Simulation summary

Crystal, Space group, Functional, Remark, Result, experiment
AuEuSb, No. 194, r2SCAN+rVV10, -, mean Bader atomic volume of europium 20.7 Å³; mean Bader atomic volume of gold 27.6 Å³; mean Bader atomic volume of antimony 30.4 Å³, -
MnMoN2, P63/mmc, HSE06, -, computed Eg^dir 1.74 eV, -
In₂Au₂La, No. 129, r2SCAN, -, mean Bader atomic volume of lanthanum 24.6 Å³; mean Bader atomic volume of gold 27.3 Å³; mean Bader atomic volume of indium 20.9 Å³, -
Ca2Pt3CuSn4, P-4m2, r2SCAN, -, ΔEf -0.68 eV/atom, -
Fe₅Ge₃O₁₂, No. 43, r2SCAN+U, -, net magnetization 0.00 μ_B/atom, -
ZnPtScY, No. 216, r2SCAN, -, Im ε_inter at ħω = 3 eV 5.4; Im ε_inter at ħω = 5 eV 11, -
RbNa2SbO4, I-42m, r2SCAN shifted to the HSE06 gap, -, "E_onset (direct absorption, α = 1/μm) 4.52 eV; computed absorption onset energy minus bandgap 0.03 eV; E_onset (direct absorption, α = 10/μm) 4.93 eV; direct optical absorption coefficient α at λ = 589 nm 0.00 per μm; ideal solar cell efficiency for a 0.5 μm thick absorber with direct absorption only 0.0 %", -
PdYb, No. 221, r2SCAN, -, logarithmic derivative of the magnetic moment with respect to volume -0.29; bulk modulus under hydrostatic loading 79.8 GPa, "bulk modulus = 47.18 GPa (295 K, high-pressure X-ray diffraction)"
Ba₆N₃Te, No. 11, r2SCAN+rVV10, -, computed VBM–CBM gap 0.00 eV, -
Cr₂MnK₂S₆, No. 12, r2SCAN, -, elastic shear modulus 29.1 GPa; tensile modulus 72.9 GPa; Poisson's ratio σ 0.25; crystallographic density Dx 3.01 g/cc; bulk modulus under hydrostatic loading 47.6 GPa; universal elastic anisotropy (AU) 1.2, -
Na3LaPu2Te6, C2/m, r2SCAN+rVV10, -, μ_0M_s 0.29 T, -
InBaAs, No. 62, r2SCAN+rVV10, "metallic, and in good metals electrons carry most of the heat", Pugh's ductility index (B/G) 1.62; compressional wave velocity 3.58 km/s; transverse elastic wave velocity vt 2.08 km/s; average sound speed v_avg 2.31 km/s; Debye temperature θD 218 K; lower limit of lattice thermal conductivity 0.43 W/m-K, -
C13H13NO3S, P-1, r2SCAN+rVV10, -, distance between the nearest hydrogen and nitrogen atoms 1.03 angstrom; distance between the nearest carbon and hydrogen atoms 1.08 angstrom; distance between the nearest carbon and oxygen atoms 1.37 angstrom; first-neighbor distance r(C–C) 1.39 angstrom; distance between the nearest oxygen and sulfur atoms 1.44 angstrom, -
Co₆Y₁₂Te, No. 204, r2SCAN, -, logarithmic derivative of the magnetic moment with respect to volume 2.72; bulk modulus under hydrostatic loading 53.0 GPa, -
YCu3Se3, R-3, r2SCAN shifted to the HSE06 gap, -, "computed absorption onset energy minus bandgap 0.28 eV; E_onset (direct absorption, α = 10/μm) 2.67 eV; direct optical absorption coefficient α at λ = 589 nm 0.45 per μm; ideal solar cell efficiency for a 0.5 μm thick absorber with direct absorption only 17.0 %", -
Zn₄PtNiLa₂, No. 38, r2SCAN, -, elastic shear modulus 28.0 GPa; tensile modulus 75.1 GPa; Poisson's ratio σ 0.34; crystallographic density Dx 8.50 g/cc; bulk modulus under hydrostatic loading 76.0 GPa; universal elastic anisotropy (AU) 2.2, -
MnV₃P₆O₂₄, No. 1, r2SCAN+U, -, 3d orbital population per Mn atom (occupied states) 4.7; centroid of the occupied Mn 3d PDOS (E_VBM = 0) -5.17 eV; 3d orbital population per V atom (occupied states) 2.8; centroid of the occupied V 3d PDOS (E_VBM = 0) -4.84 eV; 3p orbital population per P atom (occupied states) 1.0; centroid of the occupied P 3p PDOS (E_VBM = 0) -6.16 eV, -
Cu₅Na₈O₁₀, No. 8, r2SCAN shifted to the HSE06 gap, -, refractive index along the b axis at 589 nm 2.58; refractive index n at 9° from [100] (λ = 589 nm) 1.72; refractive index at 589 nm nearly normal to the ab plane 2.90, -
Zn₈Ru₃Y₃, No. 71, r2SCAN, -, ΔEf -0.33 eV/atom, -
SrCmVO₄, No. 39, r2SCAN+U, -, computed VBM–CBM gap 0.94 eV, -
MnAcAsO₆, No. 149, r2SCAN+U, -, spacing between the uppermost valence band and the next one of like spin 0.08 eV, -
SnRu₂Mg, No. 225, r2SCAN, -, ΔEf -0.12 eV/atom, -
BiAuAgPd, No. 216, r2SCAN, -, mean net atomic charge of Pd from Bader analysis -0.28 e; mean net atomic charge of Ag from Bader analysis 0.15 e; mean net atomic charge of Au from Bader analysis -0.48 e; mean net atomic charge of Bi from Bader analysis 0.61 e, -
SnRbP, No. 186, r2SCAN + SOC, -, VB spin splitting 10 meV; linear spin-splitting coefficient for holes 0.13 eV Å; conduction-electron spin splitting 5 meV; coefficient α of the linear-in-k spin splitting in the conduction band 0.37 eV Å, -